Q: What does B3LYP give for tetragonal ordered Zn₀.₄Hg₀.₆Te (space group No. 119)?
A: The computed Eg (direct) is 0.950 eV.

Task: estimate the EAM (force field) result for orthorhombic Ta₅WMo₆ (space group No. 71).
Answer: lowest optical phonon frequency at Γ (imaginary shown as negative) 88.94 cm⁻¹

Task: estimate the WC result for B1-MoN (space group No. 225) (remark: doubtful: it includes the strain energy of another functional's geometry).
Answer: energy per atom referenced to the P63/mmc structure 386.0 meV per atom

Q: What does MACE-MPA-0 (machine-learned potential) give for orthorhombic Ca₈Bi₃SbO₂ (space group No. 38)?
A: The Hill shear modulus is 31.66 GPa, the Young's modulus E in the Hill approximation is 76.57 GPa, the Voigt-Reuss-Hill Poisson ratio ν_VRH is 0.209, the longitudinal sound velocity vl (polycrystalline) is 4.230 km/s, the transverse sound velocity vt of the polycrystalline aggregate is 2.565 km/s and the Debye temperature from elastic constants is 280.8 K.

Q: What does DFT (PBEsol) give for LaTaN2O (space group Fmmm) (+1.5% biaxial strain in the (001) plane, other dimensions held)?
A: The CBM effective mass is 0.34 mₑ.

Q: What does HSE03 give for hexagonal Ti₂Cd (space group No. 194)?
A: The mean density of states in a window of roughly ±0.2 eV centred on EF is 0.409 states/eV per atom, the spin polarization P close to the Fermi level is 27.13 %, the Hill shear modulus is 46.40 GPa, the Young's modulus E in the Hill approximation is 120.9 GPa, the elastic tensor component C11 is 175.1 GPa and the elastic tensor component C12 is 93.12 GPa.

Task: estimate the v2-sregTM result for monoclinic HfZr₂Pt₄As₄ (space group No. 6).
Answer: 589 nm reflectivity 50.33 %, index of refraction n for 589 nm light 4.100, 589 nm extinction coefficient 2.647, index of refraction n for 193 nm light 2.093 and 193 nm extinction coefficient 2.131

Q: What does optPBE-vdW give for Mn4Co5 (space group I4/mmm) (+3.6% uniaxial strain along [100])?
A: The mean density of states in a window of roughly ±0.2 eV centred on EF is 0.963 states/eV per atom, the spin polarization P close to the Fermi level is 14.56 % and the largest local magnetic moment (spin contribution) is 3.062 μ_B.

Task: estimate the SG4 result for Zn3Hg3Se5Te (space group P3m1).
Answer: computed bandgap 0.00 eV

Task: estimate the DFT (PBEsol) result for monoclinic Ag₂CdSnSTe₃ (space group No. 9).
Answer: formation energy from the elements -0.19 eV/atom

Q: What does DFT (PBEsol) give for LaAg2AlPb (space group I4mm) (I4mm order with 50% unlike pairs)?
A: The mean density of states in a window of roughly ±0.4 eV centred on EF is 0.424 states/eV per atom.

Task: estimate the DFT (PBEsol) result for MgIn2Se2S2 (space group C2) (remark: without LO-TO splitting).
Answer: highest-frequency Γ mode without LO–TO splitting 333 cm⁻¹

Task: estimate the DD-r2SCANH result for ScInAl2N4 (space group Cmmm).
Answer: computed Eg (direct) 4.035 eV

Task: estimate the MACE-MPA-0 (machine-learned potential) result for orthorhombic K₂TlPO₄ (space group No. 44) (ε_biax = +1.5% in the (001) plane).
Answer: E_strain 1.673 meV per atom and mean in-plane normal stress in the tension-positive convention 0.946 GPa

As measured, unstrained WO3 (P21/c) has a volume of 13.24 Å³/atom (diffraction).
Q: What does PET-OMat-S (machine-learned potential) give for orthorhombic WO₃ (space group No. 60) (+3.6% [001] uniaxial strain)?
A: The mean atomic volume is 14.7 Å3/atom.

Q: What does r2SCAN+D3(BJ) give for CFN (space group Pmmn)?
A: The lowest optical phonon frequency at Γ (imaginary shown as negative) is 63.74 cm⁻¹, the average ε∞ is 1.841 and the directionally averaged long-wavelength refractive index is 1.357.